Simulation summary

DFT-LDA predicts that VCrF₆ in #148 (remark: doubtful: it includes the strain energy of another functional's geometry) has an enthalpy of mixing ΔH_mix from the R3̄c end members VF₃ and CrF₃ of 10.18 meV atom⁻¹.
DFT-LDA gives ordered Ga₀.₂₅Al₀.₇₅Sb in #6 an average volume per atom of 28 Å³/atom.
DFT (PBEsol) gives neutral antisite Li on the Nb sublattice (Li_Nb) in ordered LiTa₀.₅Nb₀.₅O₃ in #146 (40-atom supercell, referenced to the pure elements) a formation enthalpy of 12.6 eV.
DFT (PBEsol) predicts that the (0001) facet of ordered Sn₀.₅Ge₀.₅ in #166 (H-terminated 14.1 Å slab) has a distance between the slab's top and bottom atomic planes, not counting H of 11.17 Å and a minimum pair distance r_min (H atoms omitted) of 2.455 Å.
DFT (PBEsol) predicts that IrCu in P-6m2 has an enthalpy of formation of 0.1 eV atom⁻¹.
In the lab, SrTiO3 (Pm-3m) shows an electron mass of 1.5 mₑ (a cyclotron mass, at a low temperature, by quantum oscillations, on electron-doped single crystals). LAK predicts that tausonite (strontium titanate) has an electron band mass of 0.63 m_e.
DFT (PBE) predicts that neutral Li in an interstitial position (Liᵢ) in zinc oxide in #160 (+1% biaxial strain in the (111) plane, 32-atom supercell) has a largest displacement magnitude among host-lattice atoms of 0.150 Å.
DFT (PBEsol) gives a sheet of InGa2Se2S an electron affinity (EA) of 4.0 eV.
DFT (PBEsol) gives the (010) facet of frohbergite (iron ditelluride) (9.2 Å slab) (remark: doubtful) an average nearest-neighbour interatomic distance of 2.464 Å, a film thickness measured between the outermost atomic centers of 8.059 Å and a separation of the closest pair of atoms of 2.397 Å.
DFT-LDA predicts that ordered Sc₀.₅Al₀.₅N in #156 has a calculated band-gap energy of 3.1 eV.
revPBE predicts that the (110) surface of rock-salt PbSe in Fm-3m (10.8 Å film) has an ionization potential of 4.0 eV.
PET-MAD-S 1.6 (machine-learned potential) predicts that TaWMoP3 in Amm2 has a G_VRH of 127.4 GPa, a VRH-averaged elastic modulus E of 317.3 GPa and a Poisson's ratio νH in the Hill approximation of 0.245.
PET-MAD-S 1.6+D3(BJ) (machine-learned potential) predicts that CaPb₃I₈ in #164 has an enthalpy of formation of -1.3 eV atom⁻¹.
Experiment gives bulk GaP (zinc blende, F-43m) a band gap of 2.26 eV (indirect). PBE+D3(BJ) predicts that the (110) facet of cubic gallium phosphide (11.5 Å slab) has a calculated band-gap energy of 1.2 eV.
PBE+D3 predicts that a neutral O interstitial in TeSe in C2 (36-atom cell, Se-rich) (remark: doubtful: it includes the strain energy of another functional's geometry) has a formation enthalpy of -0.2 eV.
PET-OMat-S (machine-learned potential) gives RuCoAl₂ in #123 a G_VRH of 102.1 GPa, a VRH-averaged elastic modulus E of 257.6 GPa, a stiffness matrix element C11 of 275.9 GPa, a stiffness matrix element C12 of 118.3 GPa, a stiffness matrix element C13 of 133.9 GPa and a stiffness matrix element C33 of 303.9 GPa.